formula	space group	system	expt.	method	remark	result
scheelite-type strontium tungsten oxide	-	-	-	DFT (r2SCAN)	-	mean atomic volume 15 Å3/atom
ordered MgNi$_{5}$As$_{1.5}$P$_{0.5}$	C2, no. 5	+3% biaxial strain in the (010) plane	-	optB88-vdW	-	density of states N(E) averaged over approximately E$_{F}$ ± 0.4 eV 0.646 states/eV per atom
HfV$_{2}$C$_{2}$	C2/m, no. 12	C2/m order	-	DFT-PBEsol	-	density of states N(E) averaged over approximately E$_{F}$ ± 0.4 eV 0.575 states/eV per atom; energy relative to the Immm ordering 146.7 meV atom⁻¹
zirconium oxide	P4$_{2}$/nmc, no. 137	-	volume 11.13 Å³/atom (diffraction)	DFT (LDA)	-	mean atomic volume 11 Å3/atom
ordered ZrIn$_{0.5}$Al$_{0.25}$Ga$_{0.25}$	Cmmm, no. 65	+1% biaxial strain in the (001) plane	-	DFT (r2SCAN)	-	mean atomic volume 21 Å3/atom
BaHg$_{2}$	Imma, no. 74	-	-	PET-MAD-S 1.6 (machine-learned potential)	-	formation energy -0.6 eV per atom
YSbO$_{4}$	I4$_{1}$/amd, no. 141	-	-	DFT (r2SCAN)	-	elastic constant C$_{13}$ 92.80 GPa; elastic constant C$_{33}$ 287.6 GPa; elastic constant C$_{44}$ 55.35 GPa; ν (Hill average) 0.337; speed of sound (longitudinal, polycrystalline) 6.213 km s⁻¹; transverse sound velocity v$_{t}$ of the polycrystalline aggregate 3.081 km s⁻¹
C8H4N2S2	P21/c	at 4 GPa	-	SG4	doubtful	electron effective mass m* 3.90 m_0
CdHg$_{5}$S$_{5}$Se	P3m1, no. 156	-	-	Stillinger-Weber (force field)	-	isotropic shear modulus μ (Hill approximation) 25.52 GPa; E$_{VRH}$ 67.60 GPa; elastic constant C$_{11}$ 100.3 GPa; elastic constant C$_{12}$ 48.10 GPa; elastic constant C$_{13}$ 43.86 GPa; elastic constant C$_{33}$ 105.1 GPa
Te$_{2}$PtS$_{6}$	C2/m, no. 12	+0.75% uniaxial strain along [010]	-	HSE06+D3	-	calculated band gap 1.4 eV
CaAl$_{2}$ZrO$_{6}$	P4/mmm, no. 123	-	-	DFT-PBEsol	-	mass density 4.773 g/cm³; mean nearest-neighbour (NN) spacing 1.971 angstrom; unit-cell parameter a 3.647 angstrom; c 7.358 angstrom; avg. NN distance at the Ca site (12 neighbors) 2.692 angstrom
MgTaPd$_{6}$	P4/mmm, no. 123	-	-	hybrid DFT (HSE06)	without LO-TO splitting	ω$_{max}$(Γ) 240 cm-1
RhSn	Pnma	-1.2% biaxial strain in the (100) plane	unstrained RhSn (P213): volume 16.92 Å³/atom (diffraction)	DFT-PBEsol	-	mean atomic volume 18 Å3/atom
Fe$_{13}$Ge$_{3}$	Pm$\bar{3}$m, no. 221	+0.75% biaxial strain in the (001) plane	-	DFT-PBEsol	-	mean atomic volume 11 Å3/atom
La$_{5}$Cd$_{2}$Sn	I4/mcm, no. 140	on the lattice of La5Zn2Sn	-	DFT (LDA)	-	density of states N(E) averaged over approximately E$_{F}$ ± 0.4 eV 1.252 states/eV per atom
MoRu$_{6}$Co$_{3}$	P3m1, no. 156	+1% biaxial strain in the (10-10) plane	-	DFT (r2SCAN)	-	density of states N(E) averaged over approximately E$_{F}$ ± 0.2 eV 0.875 states/eV per atom; spin polarization near the Fermi level -21.26 %; maximum site-projected spin moment 1.966 Bohr magnetons; E$_{strain}$ 3.743 meV atom⁻¹; direction-averaged in-plane stress σ$_{ip}$ (positive for tension) 4.573 GPa
CoPtRu2Al4	P4mm	on the lattice of CoPtNi2Al4	-	hybrid DFT (HSE06)	-	calculated band gap 0.0 eV
La2AsTe	Cmme	-	-	DFT-PBEsol	-	formation energy -1.6 eV per atom
Cd8S6TeSe	Pm	-	-	TASK	-	median ħω of optical transitions 7.002 eV
MoS3	Pnma	-	-	r²SCAN+rVV10	-	directionally averaged hole effective mass (harmonic mean) 1.116 m_0
K2TeO4	I4/mmm	on the lattice of Rb2TeO4	-	DFT (r2SCAN)	-	elastic constant C$_{13}$ 1.10 GPa; elastic constant C$_{33}$ 9.32 GPa; elastic constant C$_{44}$ 18.74 GPa; ν (Hill average) 0.077; speed of sound (longitudinal, polycrystalline) 4.076 km s⁻¹; transverse sound velocity v$_{t}$ of the polycrystalline aggregate 2.758 km s⁻¹
InGa4N5	Cm	-	-	DFT (r2SCAN)	-	electron effective mass m* 0.14 m_0
HfNbW2Si2	Amm2	-	-	hybrid DFT (HSE06)	-	mean atomic volume 16 Å3/atom
C$_{10}$H$_{10}$Cl$_{4}$N$_{2}$Pt	C2/m, no. 12	-	-	r²SCAN+rVV10+SOC	-	calculated smallest direct gap 0.759 eV